Calculations on orthorhombic C6H18AlCl3N2 (space group Pnma) (uniaxial [100] strain of +2%) with HSE06+D3 yield a computed band gap of 7.35 eV.
With DFT-HSE06, we obtain for orthorhombic W2Ru5Ni (space group Amm2) a computed band gap of 0.00 eV.
Calculations on Rh with HISS yield a computed band gap of 0.00 eV. As measured, it has a band gap of 0 eV (a metal, no gap).
Calculations on tetragonal SrCu2Ga2 (space group P4/nmm) with DFT-HSE06 yield a computed band gap of 0.00 eV.
With DFT-HSE06, we obtain for tetragonal Ni8Cd (space group I4/mmm) a computed band gap of 0.00 eV.
With evGW0@r2SCAN, we obtain for monoclinic C7H4BrNO (space group P21) (external pressure of 1 GPa) a computed band gap of 5.21 eV.
With BLYP, we obtain for trigonal Al2BN2Sb (space group P3m1) a computed band gap of 0.00 eV.
Calculations on rhombohedral LaYO3 (space group R-3) (+1.5% biaxial strain parallel to (11-20)) with DFT-HSE06 yield a computed band gap of 5.52 eV.
Calculations on In2Ti2O7 (space group C2/m) (-2% biaxial strain in the (001) plane) with DFT-HSE06 yield a computed band gap of 4.89 eV.
Calculations on trigonal PoBiBr (space group P3m1) (+3% [11-20] uniaxial strain, lateral dimensions fixed) with optB88-vdW yield a computed band gap of 0.63 eV.
With DFT-HSE06, we obtain for monoclinic Ag2InSeS2 (space group Cc) (+3% biaxial strain parallel to (001)) a computed band gap of 0.00 eV.
With r2SCAN-L, we obtain for rhombohedral PtGa (space group R-3m) a computed band gap of 0.00 eV. When PtGa (B20, P213) is measured, the band gap is 0 eV (a metal, no gap).